First-principles data

| formula | symmetry | system | functional | remark | result | measured |
|---|---|---|---|---|---|---|
| Ca₂CoNi₃ | C2/m | +2.4% axial strain in the [010] direction | SevenNet-0 (machine-learned potential) | - | volume per atom 15.6 Å3/atom | - |
| C₉H₉ClO₃ | P2₁ | - | r2SCAN meta-GGA | - | computed band gap 3.39 eV | - |
| BaFeNiP₂ | F222 | - | GGA-PBEsol | - | bulk modulus B0 84 GPa | - |
| dithallium sulfide (Tl₂S) | P3̄m1 | at the lattice parameters of Tl₂Se | WC | doubtful: the gap is so narrow that the bands may be crossed or inverted | computed lowest direct bandgap 0.211 eV | unstrained Tl2S (R-3): band gap = 1.2 eV |
| Ti₂Mo₂Ru | I4/mmm | - | GGA-PBEsol | - | computed band gap 0.00 eV | - |
| MnCo₂Pt₉ | P4/mmm | - | r2SCAN meta-GGA | - | net magnetization 0.89 Bohr magnetons per atom | - |
| Ge₂Sb₄SeTe₇ | Pm | [010]–[001] shear strain: +3.38% | B3LYP | doubtful | computed band gap 0.83 eV | - |
| Hf₄ZrS₅Se₅ | P3m1 | - | r2SCAN+D3(BJ) | - | ΔHf -1.72 eV atom⁻¹ | - |
| BaFeCoP₂O₈ | R3 | - | CHGNet 0.3.0 (machine-learned potential) | - | bulk modulus B0 52 GPa | - |
| W₂Ir₃Pt₃ | P6̄m2 | - | r2SCAN meta-GGA | - | computed band gap 0.00 eV | - |
| NbRh₃ | P6₃/mmc | - | BEEF-vdW | - | volume per atom 14.9 Å3/atom | NbRh3 (Pm-3m): volume = 14.34 Å³/atom (diffraction) |
| In₂Mg₂O₅ | P3̄m1 | - | r2SCAN+rVV10 | - | ΔHf -2.24 eV atom⁻¹ | - |
| zinc tungsten oxide (ZnWO₄) | I4₁/a | - | GGA-PBEsol | - | ΔHf -1.85 eV atom⁻¹ | ZnWO4 (P2/c): formation enthalpy = -1231 kJ/mol, or -2.126 eV/atom (298 K, Kubaschewski's thermochemical tables) |
| Hg₂SnSTeSe | Cmcm | - | mTASK | - | average DOS within approximately ±0.4 eV of the Fermi level 0.294 states/eV per atom | - |
| rutile tin(IV) oxide | - | - | PBEsol+D3(BJ) | - | computed lowest direct bandgap 0.683 eV | band gap = 3.7 eV (rutile, 0 K) |
| Ni2CuSn | Fm-3m | -3% biaxial strain in the (111) plane | DFT-LDA | - | volume per atom 12.1 Å3/atom | unstrained Ni2CuSn (Fm-3m): volume = 13.05 Å³/atom (diffraction) |
| ZnBi₂O₆ | C2 | - | GGA-PBEsol | - | R at 589 nm 28.97 %; refractive index at 589 nm 2.797; imaginary part of the refractive index at 589 nm 1.155; refractive index at 193 nm 2.313; imaginary part of the refractive index at 193 nm 0.917 | - |
| Ta₃TiC₂Ge₂ | P3m1 | - | r2SCAN meta-GGA | - | bulk modulus B0 205 GPa | - |
| BaFe2As4O14 | C2/c | - | GGA-PBEsol | not the ground state; doubtful | orientationally averaged effective hole mass (harmonic average) 3.902 m0 | - |
| Pt₆Ga₈Si | R3̄ | - | PET-MAD-S 1.6 (machine-learned potential) | - | arithmetic mean of the Voigt and Reuss shear moduli 43.01 GPa; modulus of elasticity (Hill average) 117.2 GPa; elastic stiffness coefficient c11 199.4 GPa; elastic stiffness coefficient c12 109.9 GPa; elastic stiffness coefficient c13 120.6 GPa; elastic stiffness coefficient c33 183.0 GPa | - |
| Na₃ClBr₂ | P3̄m1 | - | SCAN+rVV10 | - | volume per atom 23.9 Å3/atom | - |
| GdSn₃ | P4/mmm | -1.5% axial strain in the [110] direction | LDA (VWN) | - | computed band gap 0.00 eV | - |
| MgCdHg₂Se₄ | R3m | - | GGA-PBEsol | - | elastic stiffness coefficient c44 12.66 GPa; ν_VRH 0.369; speed of sound (longitudinal, polycrystalline) 3.322 km/s; shear sound speed (polycrystalline) 1.514 km/s; elastic Debye temperature θD 167.1 K | - |
| CuFeBr₂I₂ | P1 | (001)-plane biaxial strain: +2% | r2SCAN meta-GGA | doubtful | orientationally averaged effective hole mass (harmonic average) 2.537 m0 | - |
| calcium fluoride hydride (CaHF) | P4/nmm | - | HSE06 hybrid DFT | - | crystallographic density Dx 2.451 g cm⁻³; mean distance to the closest neighbouring atom 2.363 Å | - |
| K₂LiAs | Cmcm | - | HSE06 hybrid DFT | - | ΔHf -0.52 eV atom⁻¹ | - |
| Fe₂CoAlC | P4/mmm | - | GGA-PBEsol | - | volume per atom 10.1 Å3/atom | - |
| Mn₃Ni₂IrSi₆ | C2/m | - | SevenNet-0 (machine-learned potential) | without LO-TO splitting | top zone-centre optical mode 314 cm⁻¹ | - |
| Zr₃CrSe₆ | R3̄ | - | r2SCAN meta-GGA | - | average DOS within approximately ±0.2 eV of the Fermi level 0.391 states/eV per atom; spin polarization near EF -3.44 %; largest atomic spin magnetic moment 3.804 μ_B | - |
| lutetium orthoniobate (LuNbO₄) | I4₁/amd | - | HSE06+BSE | doubtful | exciton binding energy (lowest direct state) 0.939 eV; energy of the lowest optically active exciton 4.987 eV | - |
| C8H4As2 | P21/c | at 4.5 GPa | r2SCAN+D3(BJ) | doubtful | average DOS within approximately ±0.4 eV of the Fermi level 0.039 states/eV per atom | - |
| Ni7Ge2Si2 | P3m1 | at 9 GPa | WC | - | computed band gap 0.00 eV | - |